At the PET-MAD-S 1.6 (machine-learned potential) level, a neutral Mg antisite on the Cu site in hexagonal SrMgCu₂ in P6₃/mmc (32-atom supercell, elemental reference states) shows an E_form of 0.5 eV.

At the PBEsol level, an Y dopant on a Sr site in monoclinic Sr₂AuBiO₆ in C2/m (1-in-10 replacement) shows a substitution energy E_sub of -1.6 eV.

According to r2SCAN, a Si dopant on a Li site in rhombohedral LiNbO₃ in R3c (1-in-8 replacement) has a unit-cell parameter a of 5.116 Å, a c of 13.92 Å, a ⟨dNN⟩ (dopant site, 6-fold coordination) of 1.813 Å and a volumetric strain based on volume per atom of -0.598 %.

At the SevenNet-l3i5 (machine-learned potential) level, tetragonal CeRu₄Sn₆ in I4̄2m shows a cell volume per atom of 22 Å³ per atom.

According to SG4, tetragonal Ti₃MoCu₂ in P4/mmm has a mean density of states in a window of roughly ±0.2 eV centred on EF of 1.211 states/eV per atom.

According to PBEsol, the (001) face of scheelite DyVO₄ (8.3 Å thick film) has a surface formation energy of 0.7 J/m2.

According to PBEsol, a (112̄0) surface slab of Ge₄C (thickness ≈ 7 Å, indexed as {110} in the underlying cubic cell, Sn substituted for the outermost Ge) (remark: doubtful) has a mean density of states in a window of roughly ±0.2 eV centred on EF of 0.333 states/eV per atom.

At the r²SCAN+SOC level, the (10-10) surface of CaBi in P63/mmc (12.6 Å film) (remark: doubtful) shows a mean density of states in a window of roughly ±0.2 eV centred on EF of 0.311 states/eV per atom.

According to BEEF-vdW, the (11-20) surface of TiNiAl2 in P3m1 (5.6 Å film) (remark: doubtful: it includes the strain energy of another functional's geometry) has a surface formation energy of 1.5 J/m2.

According to r2SCAN, a neutral Cs monovacancy (10-fold site) in tetragonal Cs₃CdBr₅ in I4/mcm (supercell size: 36 atoms) has a calculated largest energy gap near the Fermi level of 4.035 eV and a calculated HOMO-LUMO energy gap ΔEHL of 0.000 eV.

At the PBEsol level, hexagonal Ti₆Si₂C in P6̄2m shows a mean density of states in a window of roughly ±0.4 eV centred on EF of 0.545 states/eV per atom and a ΔE_mix vs. P6̄2m Ti₂Si and P6̄2m Ti₂C of -75.08 meV per atom.

At the r²SCAN+SOC level, a P dopant on a S site (site 2 of 3) in a sheet of ordered SnS₁.₅Te₀.₅ (1-in-18 replacement) shows a calculated largest energy gap near the Fermi level of 0.478 eV and a calculated HOMO-LUMO energy gap ΔEHL of 0.000 eV.

According to HSE06, a neutral Ba vacancy (9-fold site) in Ba3InSe4Cl in I4/mcm (36-atom cell) (remark: doubtful) has a total spin moment per cell of 2 μB.

According to r2SCAN, the (100) face of tetragonal MgLaSn in P4/nmm (4.6 Å thick film) has a mean density of states in a window of roughly ±0.2 eV centred on EF of 0.926 states/eV per atom.

At the r²SCAN+rVV10 level, the (112̄0) face of rhombohedral CoPdGe₂Si₂ in R3m (7.9 Å thick film) shows a mean density of states in a window of roughly ±0.2 eV centred on EF of 0.432 states/eV per atom.

According to HSEsol, the (112̄0) face of rhombohedral La₂SbSe in R3̄m (11.1 Å thick film) has a calculated electronic band gap of 0.0 eV.

At the PBEsol level, orthorhombic Ba₂CaZn₁₁ in Immm shows a frequency of the highest optical mode at Γ in the computed cell of 209.8 cm^-1, a Poisson's ratio (Voigt–Reuss–Hill average) of 0.296, a longitudinal sound speed in the polycrystalline material of 3.486 km s⁻¹, a transverse elastic wave velocity in the polycrystal of 1.875 km s⁻¹ and a Debye temperature derived from elastic moduli of 226.0 K.

According to HSE06, PtCu5 in Cm has a mean density of states in a window of roughly ±0.4 eV centred on EF of 0.267 states/eV per atom.

According to PBEsol+D3(BJ), orthorhombic Be₂AsN₃ in Cmc2₁ has an enthalpy of formation of -0.7 eV/atom.

At the PBEsol level, triclinic YBi₂ScO₆ in P1 shows an enthalpy of formation of -2.5 eV/atom.

According to HISS, the (112̄0) face of rhombohedral CsLi₂BiBr₆ in R3̄ (3.5 Å thick film) has an EA of 5.2 eV.

At the HSE06 level, a (110) surface slab of ZrAuZn₂ (thickness ≈ 9 Å) shows a WF of 4.3 eV.

At the LDA level, a neutral Al monovacancy in cubic VAl₁₂ in Im3̄ (aluminum-rich, 52 atoms/cell) (remark: doubtful: it includes the strain energy of another functional's geometry) shows an E_form of 1.7 eV.

At the HSE06 level, a Se dopant on a S site (site 1 of 3) in triclinic In₂S₃ in P1̄ (1-in-18 replacement) shows a calculated largest energy gap near the Fermi level of 2.089 eV and a calculated HOMO-LUMO energy gap ΔEHL of 2.089 eV. When undoped In2S3 (beta, tetragonal, I41/amd) is measured, the band gap is 2.0 eV (single crystal, optical absorption).

At the r2SCAN level, Hf substituting for Nb (7-fold site) in Nb3B4 in C2/m (1 in 15) shows a substitution energy E_sub of -0.2 eV.

According to HSE12s, a (0001) surface slab of Sc₆Sn₂O (roughly 10 angstroms thick, using the ordered phase's crystallographic axes) has a mean density of states in a window of roughly ±0.2 eV centred on EF of 0.863 states/eV per atom.

According to SevenNet-0 (machine-learned potential), Ag2NiGaF8 in Cmmm has a B0 of 60 GPa.

According to r2SCAN, a neutral Sn monovacancy in cubic PdSnS in P2₁3 (24-atom supercell, elemental reference states) has an E_form of 2.9 eV.

According to BLYP, the (110) surface of ScPdCuSn in F-43m (4.5 Å film) has a WF of 3.2 eV.

At the r2SCAN level, the (0001) surface of VCo3 in P63/mmc (12.0 Å film) (remark: doubtful) shows a mean density of states in a window of roughly ±0.2 eV centred on EF of 0.548 states/eV per atom, a spin polarization P close to the Fermi level of -85.17 % and a highest spin moment of any atom of 1.728 μB.

According to r2SCAN, the (010) face of orthorhombic Rb₂LiAs in Cmcm (8.2 Å thick film) has an EA of 1.2 eV.

According to r²SCAN+rVV10, a neutral Ta monovacancy (site 1 of 3) in rhombohedral Ta₇Cr in R3̄m (supercell size: 32 atoms) has a mean density of states in a window of roughly ±0.4 eV centred on EF of 1.117 states/eV per atom.